{"formula": "HgCoC4N4Se4", "sg": "I-4, No. 82", "case": "-1.6% equibiaxial strain in (001)", "xc": "GGA-PBEsol", "remark": "doubtful: it relaxed to a cell whose proportions differ from the given one's by over 8%", "hole conductivity effective mass (directional harmonic mean) [m_0]": 1.546, "largest local spin magnetic moment μ_spin [μ_B]": 2.246, "E_strain [meV/atom]": 0.592, "avg. in-plane stress (+ = tension) [GPa]": -0.252}
{"formula": "SrTiSb2O8", "sg": "C2/c", "xc": "r²SCAN", "density [g/cm³]": 4.653, "nearest-neighbor distance averaged over all atoms [Å]": 1.942, "unit-cell parameter a [Å]": 16.70, "b-axis length [Å]": 5.803, "lattice constant c [Å]": 8.408, "conventional unit cell angle β [deg]": 117.4}
{"formula": "LiH3NCl", "sg": "P21", "xc": "HSE06+D3", "effective mass of electrons [m_0]": 0.51}
{"formula": "GaS", "sg": "Fm-3m", "xc": "r²SCAN", "electronic density of states near the Fermi level (within about 0.2 eV) [states/eV per atom]": 0.406, "average Fermi velocity [10⁵ m/s]": 8.693}
{"formula": "TaWMoS6", "sg": "Cm, No. 8", "case": "-2% equibiaxial strain in (001)", "xc": "LDA", "electronic density of states near the Fermi level (within about 0.2 eV) [states/eV per atom]": 0.312}
{"formula": "ordered SnS1.5Se0.25Te0.25", "sg": "R3m, No. 160", "xc": "HSE", "unit-cell parameter a [Å]": 7.644, "lattice constant c [Å]": 17.97, "density [g/cm³]": 4.787, "nearest-neighbor distance averaged over all atoms [Å]": 2.610, "distance from tin to the closest atom in its first coordination shell [Å]": 2.573, "longest center-to-vertex distance in the Sn coordination polyhedron [Å]": 2.865}
{"formula": "ordered La2In0.5Ga0.5N", "sg": "P-6m2, No. 187", "xc": "GGA-PBEsol", "formation energy from the elements [eV per atom]": -0.83}
{"formula": "TiBi2ScO6", "sg": "R3, No. 146", "xc": "r²SCAN", "polycrystalline shear modulus in the Voigt-Reuss-Hill approximation [GPa]": 42.18, "VRH-averaged elastic modulus E [GPa]": 113.5, "C11 [GPa]": 212.8, "C12 [GPa]": 151.6, "C13 [GPa]": 74.56, "C33 [GPa]": 141.4}
{"formula": "Ge2Se3", "sg": "C2/c, No. 15", "xc": "PET-OMat-S (machine-learned potential)", "remark": "doubtful: it relaxed to a cell whose proportions differ from the given one's by over 8%", "formation energy from the elements [eV per atom]": -0.10}
{"formula": "CrPt12", "sg": "Im-3, No. 204", "xc": "GGA-PBEsol", "remark": "not the ground state", "C44 [GPa]": 67.27, "ν (Hill average)": 0.372, "longitudinal wave velocity of the polycrystalline aggregate [km s⁻¹]": 4.236, "S-wave velocity of the polycrystalline material [km s⁻¹]": 1.911, "elastic Debye temperature θD [K]": 259.2}
{"formula": "Mn2Pd3Au3", "sg": "Pmmm, No. 47", "xc": "LDA", "remark": "doubtful: it includes the strain energy of another functional's geometry", "formation energy from the elements [eV per atom]": -0.08}
{"formula": "BaCa2Cu2Ga2", "sg": "R-3m, No. 166", "xc": "r²SCAN", "remark": "doubtful: two programs disagree under PBEsol", "lattice constant c [Å]": 33.73}
{"formula": "Lu2InSi2", "sg": "Immm", "case": "on the lattice of Lu2AlSi2", "xc": "AM05", "electronic density of states near the Fermi level (within about 0.2 eV) [states/eV per atom]": 0.370}
{"formula": "Hf3TiBi2As2", "sg": "P-3m1", "case": "P-3m1 order with 50% unlike pairs", "xc": "WC", "remark": "doubtful: it includes the strain energy of another functional's geometry", "ΔE vs. P3m1 order [meV/atom]": 0.063}
{"formula": "Al3PtCu4", "sg": "P2/m, No. 10", "xc": "MACE-MPA-0 (machine-learned potential)", "remark": "doubtful: it relaxed to a cell whose proportions differ from the given one's by over 8%", "lowest q = 0 optical phonon frequency ν_opt (minus sign if imaginary) [cm⁻¹]": 76.58}
{"formula": "CdCr2VO6", "sg": "R3, No. 146", "case": "uniaxial strain ε = +3% along [11-20]", "xc": "r²SCAN", "magnetization M [μB per atom]": 0.70}
{"formula": "YLuH2O2S2", "sg": "Pm", "case": "+1.2% biaxial strain in the (001) plane", "xc": "DSH", "calculated bandgap [eV]": 4.50}
{"formula": "Zr6MnSn2", "sg": "P-62m", "case": "at 8 GPa", "xc": "PET-OMat-S (machine-learned potential)", "cell volume per atom [Å^3/atom]": 20.1}
{"formula": "NaClF", "sg": "I4/mmm, No. 139", "case": "-0.8% equibiaxial strain in (110)", "xc": "PBEsol+D3(BJ)", "hole conductivity effective mass (directional harmonic mean) [m_0]": 1.759}
{"formula": "RhPdO2", "sg": "R-3m, No. 166", "case": "uniaxial strain ε = -1.6% along [0001]", "xc": "r²SCAN", "unit-cell parameter a [Å]": 3.061, "lattice constant c [Å]": 17.82, "density [g/cm³]": 8.314, "nearest-neighbor distance averaged over all atoms [Å]": 1.991, "distance from palladium to the closest atom in its first coordination shell [Å]": 1.979, "longest center-to-vertex distance in the Pd coordination polyhedron [Å]": 1.979, "measured": "unstrained RhPdO2 (R-3m): a = 3.021, c = 18.083 Å (powder X-ray diffraction)"}
{"formula": "baddeleyite-type scandium oxyfluoride", "xc": "GGA-PBEsol", "cell volume per atom [Å^3/atom]": 11.3, "measured": "volume = 11.46 Å³/atom (diffraction)"}
{"formula": "Rb2AsSnH", "sg": "P21/m, No. 11", "xc": "SG4", "formation energy from the elements [eV per atom]": -0.27}
{"formula": "Ta2WRu4Co", "sg": "C2/m, No. 12", "xc": "r²SCAN", "formation energy from the elements [eV per atom]": -0.06}
{"formula": "VCoGe", "sg": "Pnma", "case": "-1% biaxial strain in the (100) plane", "xc": "GGA-PBEsol", "electronic density of states near the Fermi level (within about 0.4 eV) [states/eV per atom]": 0.865, "E_strain [meV/atom]": 2.705, "avg. in-plane stress (+ = tension) [GPa]": -3.560}